First-principles data

Formula & Symmetry & Case & measured & Functional & Remark & Result \\
\hline
trigonal tantalum niobium vanadium carbide Ta$_2$Nb$_3$VC$_6$ & P3m1, No. 156 & - & - & PBEsol & - & DOS within ~0.4 eV of E$_F$ 0.381 states/eV per atom; shear modulus (VRH average) 217.2 GPa; VRH Young's modulus 533.1 GPa; stiffness matrix element C11 602.7 GPa; stiffness matrix element C12 166.9 GPa; stiffness matrix element C13 209.3 GPa \\
orthorhombic silver aluminum sulfide AgAlS$_2$ & Pna2$_1$, No. 33 & under 4 GPa & AgAlS2 (I-42d) at ambient pressure: band gap 3.13 eV (single crystal, room-temperature gap) & HSE06 & - & calculated min. direct gap 3.421 eV \\
orthorhombic titanium sulfide TiS$_3$ & Cmcm, No. 63 & (010) biaxial strain, ε = -1.5% & - & r²SCAN+D3(BJ) & - & energy relative to the unstrained structure 4.419 meV/atom; average in-plane stress (tensile positive) -2.604 GPa \\
cubic intermetallic ZrNi$_2$Sn & Fm-3m, No. 225 & - & - & r2SCAN & - & λ$_{ep}$ 0.757; electron mean free path (EMFP) at 300 K 2.819 nm \\
tetragonal intermetallic TaMoW$_6$ & P4/mmm, No. 123 & - & - & r2SCAN & doubtful: the k-mesh, or the interpolation on it, may be too coarse & DOS within ~0.2 eV of E$_F$ 0.350 states/eV per atom \\
tetragonal intermetallic Ta$_3$Sn & P4/mmm, No. 123 & - & Ta3Sn (Pm-3n): volume 18.36 Å³/atom (diffraction) & HSE06 & - & volume per atom 18.5 Å³/atom \\
Sc3Au2Rh & P4/mmm & - & - & SevenNet-0 (machine-learned potential) & - & stiffness matrix element C44 22.33 GPa; ν (Hill average) 0.438; isotropic aggregate V$_P$ 3.796 km s⁻¹; v$_t$ (polycrystal) 1.257 km s⁻¹; Debye temperature from elastic constants 159.7 K \\
tetragonal intermetallic Ba$_2$Mg & I4/mmm, No. 139 & using the Ba$_2$Al cell parameters & - & PET-MAD-S 1.6 (machine-learned potential) & without LO-TO splitting & top zone-centre optical mode 171 cm⁻¹ \\
tetragonal intermetallic CaPtAu$_2$ & P4/mmm, No. 123 & - & - & WC & - & DOS within ~0.2 eV of E$_F$ 0.168 states/eV per atom; avg. Fermi velocity v$_F$ 8.265 10⁵ m/s \\
cubic beryllium telluride BeTe & F-43m, No. 216 & +0.75% [110]/[001] shear strain & - & PBEsol & - & lowest optical phonon frequency at Γ (imaginary shown as negative) 470.0 cm⁻¹ \\
tetragonal lead mercury sulfide PbHg$_3$S$_4$ & I-42m, No. 121 & - & - & r²SCAN0 & - & calculated bandgap 2.35 eV \\
3R-MoSe$_2$ & - & uniaxial strain ε = -1% along [11-20] & - & GFN1-xTB (tight binding) & doubtful: it relaxed to a cell whose proportions differ from the given one's by over 8% & volume per atom 20.0 Å³/atom \\
Li2ZnScInSe4S & Cm & - & - & PET-OMat-S+D3(BJ) (machine-learned potential) & - & shear modulus (VRH average) 12.77 GPa; VRH Young's modulus 34.71 GPa; highest Γ-point phonon frequency of the simulation cell 394.5 cm⁻¹; mixing energy relative to Li$_2$ZnIn$_2$Se$_4$S and Li$_2$ZnSc$_2$Se$_4$S in the Cm structure -8.348 meV/atom; ν (Hill average) 0.358; isotropic aggregate V$_P$ 3.785 km s⁻¹ \\
tetragonal intermetallic Mg$_3$RhAg$_2$ & P4/mmm, No. 123 & - & - & LDA & - & volume per atom 16.0 Å³/atom \\
cubic vanadium silicide VSi & P2$_1$3, No. 198 & - & - & PBEsol & - & DOS within ~0.2 eV of E$_F$ 0.496 states/eV per atom; shear modulus (VRH average) 90.94 GPa; VRH Young's modulus 235.6 GPa; stiffness matrix element C11 329.4 GPa; stiffness matrix element C12 123.3 GPa; stiffness matrix element C44 83.68 GPa \\
tetragonal intermetallic RuSn$_2$ & I4/mcm, No. 140 & (110) biaxial strain, ε = -2% & - & HSE06 & - & calculated bandgap 0.00 eV \\
tetragonal ordered MgS$_{0.2}$Te$_{0.8}$ & I-4m2, No. 119 & - & - & PET-OMAD-S (machine-learned potential) & - & lowest optical phonon frequency at Γ (imaginary shown as negative) 37.01 cm⁻¹; lattice thermal conductivity (κ$_{xx}$ + κ$_{yy}$ + κ$_{zz}$)/3 at 300 K 5.543 W/(m·K); lattice thermal conductivity perpendicular to the c axis at 300 K 6.449 W/(m·K); isotopically pure lattice thermal conductivity κ$_{pure}$ at 300 K, averaged over x, y and z 5.688 W/(m·K) \\
rhombohedral ordered PbSnSe$_{0.5}$Te$_{1.5}$ & R3m, No. 160 & (0001) biaxial strain, ε = +1% & - & MACE-MPA-0 (machine-learned potential) & - & volume per atom 33.1 Å³/atom \\
tetragonal intermetallic BaZn$_3$Ga & I4mm, No. 107 & - & - & r2SCAN & - & volume per atom 21.9 Å³/atom \\
Ti2Ru3Al & P4/mmm & +3.6% biaxial strain in the (001) plane, other dimensions held & - & SevenNet-l3i5 (machine-learned potential) & without LO-TO splitting & top zone-centre optical mode 344 cm⁻¹ \\
tetragonal Ca$_2$HgNAs & P4/mmm, No. 123 & using the Ca$_2$HgNSb cell parameters & - & TM & - & calculated bandgap 0.00 eV \\
monoclinic B$_2$Al$_2$PSb$_2$As & C2, No. 5 & - & - & PBEsol & - & volume per atom 19.6 Å³/atom \\
tetragonal barium aluminum silicide BaAl$_2$Si$_2$ & I4/mmm, No. 139 & - & BaAl2Si2 (Pnma): volume 23.12 Å³/atom (10 K, diffraction) & PBEsol & - & volume per atom 21.2 Å³/atom \\
monoclinic Ag$_2$HgGeS$_2$Te$_2$ & C2, No. 5 & uniaxial strain ε = -1.5% along [010] & - & r2SCAN & - & calculated bandgap 0.29 eV \\
orthorhombic Ca$_2$ZnPAs & Cmc2$_1$, No. 36 & - & - & MACE-MPA-0 (machine-learned potential) & - & formation energy from the elements -0.98 eV/atom \\
monoclinic ordered Cd$_{0.25}$Hg$_{0.75}$Se$_{0.5}$S$_{0.25}$Te$_{0.25}$ & Cm, No. 8 & - & - & HSE06 & doubtful: the gap is so narrow that the bands may be inverted & average electron effective mass 0.03 m₀ \\
orthorhombic SnGe$_4$Si & Imm2, No. 44 & - & - & HSE06 & - & calculated min. direct gap 0.524 eV \\
rhombohedral scandium indium antimonide Sc$_2$InSb & R-3m, No. 166 & - & - & PBEsol & - & formation energy from the elements -0.56 eV/atom \\
monoclinic Bi$_2$AsP$_5$S$_{12}$ & Pm, No. 6 & - & - & LDA & doubtful: it includes the strain energy of another functional's geometry & formation energy from the elements -0.20 eV/atom \\
Zn5SeTe4 & R3m & - & - & r²SCAN+D3(BJ)-ATM & - & formation energy from the elements -0.58 eV/atom \\
tetragonal strontium tantalum oxide SrTaO$_3$ & P4/mbm, No. 127 & - & - & HSE06 & - & DOS within ~0.4 eV of E$_F$ 0.202 states/eV per atom; shear modulus (VRH average) 88.77 GPa; VRH Young's modulus 230.5 GPa; stiffness matrix element C11 278.4 GPa; stiffness matrix element C12 152.5 GPa; stiffness matrix element C13 109.2 GPa \\
rhombohedral intermetallic Ca$_2$Mg$_3$Cu & R-3m, No. 166 & - & - & r2SCAN & - & DOS within ~0.2 eV of E$_F$ 0.650 states/eV per atom; free-carrier plasma energy averaged over all directions 5.374 eV; ab-plane unscreened plasma frequency 5.413 eV; Drude plasma energy ħω_p along the c axis 5.297 eV; ρ × λ (directional average) 13.44 10⁻¹⁶ Ω m²; ρλ perpendicular to the c-axis 13.07 10⁻¹⁶ Ω m² \\